DFT results

Rb2AlF5 in P4/mmm was studied in r2SCAN, where its energy above hull equals 0.0 meV/atom, its cohesive energy equals 4.70 eV/atom and its density equals 3.37 g/cm³. Within r2SCAN+rVV10, MnSe4SrY in P21/m is found to have an energy above hull of 102 meV/atom, a cohesive energy of 4.60 eV/atom and a density of 5.17 g/cm³. Within r2SCAN, BaGaIrZn2 in P4/mmm is found to have an interband ε2 (0.5 eV) of 0.91, an interband ε2 (0.75 eV) of 1.2, an interband ε2 (1 eV) of 2.1, an interband ε2 (1.25 eV) of 3.3, an interband ε2 (1.5 eV) of 4.9 and an interband ε2 (2 eV) of 7.8. As3La6Se2Te in C2/m was studied in r2SCAN+rVV10, where its interband ε2 (3 eV) equals 4.9 and its interband ε2 (5 eV) equals 7.9. BaScTe3 in Pnma was studied in r2SCAN+rVV10, where its quadrupole coupling size (Sc) equals 7.33 MHz and its highest NQR line (Sc) equals 1.51 MHz. AgLa2Mg4Rh in Amm2 was studied in r2SCAN, where its interband ε2 (3 eV) equals 9.4 and its interband ε2 (5 eV) equals 4.9. Within r2SCAN+U, ClF6U2 in C2/m is found to have an electrons per atom (filled shells, U 6d) of 1.0, a band centre from the valence band top (filled shells, U 6d) of -6.73 eV, an electrons per atom (filled shells, U 5f) of 2.9, a band centre from the valence band top (filled shells, U 5f) of -1.00 eV, an electrons per atom (filled shells, Cl 3p) of 5.3 and a band centre from the valence band top (filled shells, Cl 3p) of -3.76 eV. Ag3HfSc3Te8 in R-3m was studied in HSE06, where its calculated least direct gap equals 0.97 eV, its calculated band gap with spin-orbit coupling equals 0.42 eV and its calculated least direct gap with spin-orbit coupling equals 0.65 eV. IrLa4Sb in P21/m was studied in r2SCAN, where its calculated band gap equals 0.00 eV. Within r2SCAN, La2Ni2Ag3 in C2/m is found to have an elastic constant (C46) of 2.0 GPa. CsO2Sb in C2/c was studied in r2SCAN, where its bulk modulus equals 24 GPa. Within HSE06, CaBeP in P63/mmc is found to have a calculated band gap of 0.00 eV. Within r2SCAN, BaIrO6Pd in P312 is found to have a mean Bader basin volume (Ba) of 26.0 Å³, a mean Bader basin volume (Pd) of 11.2 Å³, a mean Bader basin volume (Ir) of 10.9 Å³ and a mean Bader basin volume (O) of 14.6 Å³. Ag4Au8Ca in I4/mmm was studied in r2SCAN, where its nearest neighbours (Ag–Au) equals 2.75 Å and its nearest neighbours (Ca–Au) equals 3.24 Å. Ag2CrO4 in I-42m was studied in r2SCAN, where its field gradient Vzz (Ag) equals 4.65 ×10²¹ V/m², its field gradient's asymmetry (Ag) equals 0.00, its field gradient Vzz (Cr) equals 0.14 ×10²¹ V/m², its field gradient's asymmetry (Cr) equals 0.00, its quadrupole coupling size (Cr) equals 0.509 MHz and its highest NQR line (Cr) equals 0.255 MHz. In the lab, Ag2CrO4 (Pnma) shows a field gradient asymmetry of 0.28 (for Cr, at 295 K, by nuclear magnetic resonance) and a quadrupole coupling of 4.1 MHz (for Cr, for ⁵³Cr, at 295 K, by nuclear magnetic resonance). Within r2SCAN shifted to the HSE06 gap, Cd3I2O12Pb2Se4 in P2/c is found to have an onset of direct absorption at 1 per μm of 4.11 eV, a calculated onset above band gap of 0.14 eV, an onset of direct absorption at 10 per μm of 4.60 eV, a direct absorption at 589 nm of 0.00 per μm and an efficiency of an ideal solar cell 0.5 μm thick by direct absorption of 0.0 %. O13S2Te2Yb2 in P-1 was studied in r2SCAN, where its net moment equals 0.00 μB per atom. Ac2Ga2S in R-3m was studied in r2SCAN+rVV10, where its absorption of a small sphere in water (400 to 700 nm) equals 17 μm²/μm³ and its absorption of a small sphere in water (700 to 1350 nm) equals 6.3 μm²/μm³. Within HSE06, Cr2O12S3 in R-3 is found to have a calculated band gap of 4.80 eV. O4ScVZn in C2/m was studied in r2SCAN+U, where its electron mass (at 25° from [101]) equals 1.8 m_e, its electron mass (along b) equals 2.0 m_e and its electron mass (at 10° from [10−1]) equals 4.0 m_e. Within r2SCAN, Au2Bi in I4/mmm is found to have an energy of formation of 0.11 eV per atom. Within r2SCAN, Cr2Ni5Rh2 in P-1 is found to have an energy of formation of 0.02 eV per atom. Within r2SCAN+rVV10, BaCeNa2Se4 in P2/m is found to have an energy of formation of -1.78 eV per atom. Within r2SCAN, La3CmO4Cl4 in Pmm2 is found to have a mean electron mass of 0.93 electron masses.